DFT results

Calculations on HgCd$_{2}$Mg$_{2}$Te$_{5}$ [Imm2, orthorhombic] (biaxial ε$_{∥}$ = +1.6%, (100) plane) with MACE-MPA-0 (machine-learned potential) yield a V/N of 36.7 Å^3/atom. Calculations on PdLa$_{2}$Si$_{3}$ [Pmm2, orthorhombic] with r²SCAN+SOC (remark: doubtful: it includes the strain energy of another functional's geometry) yield a formation enthalpy of -0.94 eV atom⁻¹. With DFT (PBEsol), we obtain for tungsten digermanide (WGe$_{2}$) [I4/mmm, tetragonal] (+1.5% uniaxial deformation along [100]) (remark: without LO-TO splitting) a maximum zone-center phonon frequency (no LO-TO splitting) of 269 1/cm. With HSE06 hybrid DFT, we obtain for Ga2BAlN3Sb [Pm] (on the lattice of Ga2BAlN3As) a theoretical electronic band gap of 0.00 eV. Calculations on Sn$_{2}$ZnZr [P4/mmm, tetragonal] (same cell size and shape as ZrZnAl$_{2}$) with DFT (PBEsol) yield a DOS near E$_{F}$ (about ±0.2 eV) of 0.455 states/eV per atom and an average electron speed at the Fermi level of 6.999 10⁵ m/s. With r2SCAN meta-GGA, we obtain for PbSrN$_{2}$ [I$\bar{4}$2d, tetragonal] (remark: without LO-TO splitting) a maximum zone-center phonon frequency (no LO-TO splitting) of 556 1/cm. With r²SCAN0, we obtain for ZnBeTe$_{2}$ [Pmn2$_{1}$, orthorhombic] a theoretical electronic band gap of 3.54 eV. Calculations on Ag$_{2}$SiTe$_{3}$ [P2$_{1}$/c, monoclinic] with r2SCAN meta-GGA (remark: without LO-TO splitting) yield a maximum zone-center phonon frequency (no LO-TO splitting) of 378 1/cm. With GFN1-xTB (tight binding), we obtain for Ga4AlAs5 [Imm2] an incompressibility of 55 GPa. With DFT (PBEsol), we obtain for Ge5SnS5Te [P3m1] a lowest optical phonon frequency at Γ (imaginary shown as negative) of 12.14 1/cm. Calculations on IrPdIn [C2/m] with r2SCAN meta-GGA yield a resistivity ρ at 300 K of 39.7 μΩ-cm. With r2SCAN meta-GGA, we obtain for Ni$_{10}$PtFe [C2/m, monoclinic] (-0.8% uniaxial deformation along [010]) (remark: without LO-TO splitting) a maximum zone-center phonon frequency (no LO-TO splitting) of 289 1/cm. Calculations on MgBeZn2S4 [R3m] with DFT (PBEsol) (remark: without LO-TO splitting) yield a maximum zone-center phonon frequency (no LO-TO splitting) of 598 1/cm. Calculations on Fe2Pd3Au [P4/mmm] with r²SCAN+rVV10 yield a V/N of 14.4 Å^3/atom. With TASK, we obtain for NaTlInNbTe4 [I222] a theoretical electronic band gap of 1.51 eV. With HSE06 hybrid DFT, we obtain for Bi$_{4}$Sr$_{3}$BaCs$_{4}$ [I$\bar{4}$2m, tetragonal] (biaxial ε$_{∥}$ = -1.6%, (001) plane) a theoretical electronic band gap of 1.22 eV. With evGW0@PBEsol, we obtain for Al6TeO12 [R-3] a theoretical direct gap E$_{g}$,dir of 6.424 eV. With HSE06 hybrid DFT, we obtain for Pt$_{4}$Nb [I4/m, tetragonal] a V/N of 15.5 Å^3/atom. Calculations on Ru$_{6}$Al$_{2}$NbTi$_{3}$ [C2/m, monoclinic] with DFT (PBEsol) yield an aggregate compressional wave velocity V$_{P}$ of 6.639 km/s, an aggregate shear-wave velocity V$_{S}$ of 3.617 km/s and an elastic-constant Debye temperature T$_{D}$ of 497.9 K. Calculations on ZnMg$_{5}$S$_{2}$Te$_{4}$ [P3m1, trigonal] (biaxial ε$_{∥}$ = +2.4%, (0001) plane) with HSEsol (remark: without LO-TO splitting) yield a maximum zone-center phonon frequency (no LO-TO splitting) of 374 1/cm. Calculations on Au$_{4}$Mg$_{3}$Ca [P4/mmm, tetragonal] with PET-MAD-S 1.6 (machine-learned potential) (remark: without LO-TO splitting) yield a maximum zone-center phonon frequency (no LO-TO splitting) of 262 1/cm. Calculations on Zn$_{3}$CdSeTe$_{3}$ [R3m, rhombohedral] with PET-OMAD-S (machine-learned potential) yield a formation enthalpy of -0.44 eV atom⁻¹. Calculations on K$_{2}$RbLiOI$_{2}$ [I4mm, tetragonal] with DFT-LDA (remark: without LO-TO splitting) yield a maximum zone-center phonon frequency (no LO-TO splitting) of 637 1/cm. Calculations on molybdenum dinitride (MoN$_{2}$) [Fd$\bar{3}$m, cubic] with DFT (PBEsol) (remark: without LO-TO splitting) yield a maximum zone-center phonon frequency (no LO-TO splitting) of 1168 1/cm. Calculations on HfSeH2 [R-3m] with r²SCAN+D3(BJ) yield a harmonic average of the effective mass of holes over crystal directions of 0.584 m₀. With DFT (PBEsol), we obtain for RhRu$_{2}$ [P$\bar{6}$m2, hexagonal] a DOS near E$_{F}$ (about ±0.2 eV) of 0.929 states/eV per atom. Calculations on HgCd$_{2}$S$_{2}$Te [Imm2, orthorhombic] (biaxial ε$_{∥}$ = +3%, (010) plane) with Stillinger-Weber (force field) yield a strain energy of 14.47 meV/atom and a mean in-plane stress σ$_{∥}$ (positive = tensile) of 2.742 GPa. Calculations on CuAl2-type NiTa$_{2}$ [I4/mcm, tetragonal] with rVV10 yield a V/N of 16.0 Å^3/atom. Measurements on NiTa2 (I4/mcm) find a volume of 15.69 Å³/atom (diffraction). Calculations on AgScSr$_{2}$O$_{4}$ [P4/mmm, tetragonal] with r2SCAN meta-GGA yield a formation enthalpy of -2.72 eV atom⁻¹. Calculations on TiGeO$_{4}$ [C222$_{1}$, orthorhombic] with DFT (PBEsol) yield a lowest optical phonon frequency at Γ (imaginary shown as negative) of -40.69 1/cm. Calculations on TlNi$_{2}$Pd [P4/mmm, tetragonal] with r2SCAN meta-GGA yield a lowest optical phonon frequency at Γ (imaginary shown as negative) of 94.35 1/cm. With HSE06 hybrid DFT, we obtain for AgY$_{2}$NaSe$_{4}$ [P2/m, monoclinic] a V/N of 24.9 Å^3/atom.